## TaWV2S8 (Pmm2, no. 25), (010) in-plane biaxial strain of +1.6%
HSE06+D3(BJ) results
theoretical energy gap: 0.00 eV

## Ti2InN (R3m, no. 160), lattice fixed to that of Hf2InN
r²SCAN results
theoretical energy gap: 0.00 eV
observed: unstrained Ti2InN (Cr2AlC type, P63/mmc): band gap = 0 eV (a metal, no gap)

## NbZr3N4 (Pmmm, no. 47)
PBEsol results
theoretical energy gap: 0.00 eV

## LaSiAl (P63/mmc), on the lattice of LaGaAl
HSE06 results
theoretical energy gap: 0.00 eV

## SiC (I212121, no. 24), (001) in-plane biaxial strain of +1%
HSE06 results
theoretical energy gap: 0.16 eV
observed: unstrained SiC (hexagonal, P63mc): band gap = 3.26 eV

## Nb4N5 (I4/m, no. 87), (001) in-plane biaxial strain of +0.8%
HSEsol results
theoretical energy gap: 0.00 eV

## Sn4Ge2Si3C3 (Cm)
optPBE-vdW results
theoretical energy gap: 0.00 eV

## ordered W0.75Mo0.25S0.75Se1.25 (P3m1, no. 156), at a pressure of 3 GPa
r²SCAN0 results
theoretical energy gap: 1.62 eV

## ordered SrSe0.25Te0.75 (Cmmm, no. 65)
TASK results
theoretical energy gap: 3.11 eV

## TeSe3O (P1, no. 1)
r²SCAN results
theoretical energy gap: 1.40 eV

## Ti3Mo2WB6 (C2, no. 5)
PBEsol results
theoretical energy gap: 0.00 eV

## NbO (Pm-3m, no. 221), +1% axial strain in the [111] direction
N12 results
theoretical energy gap: 0.00 eV
observed: unstrained NbO (Pm-3m): band gap = 0 eV (a metal, no gap)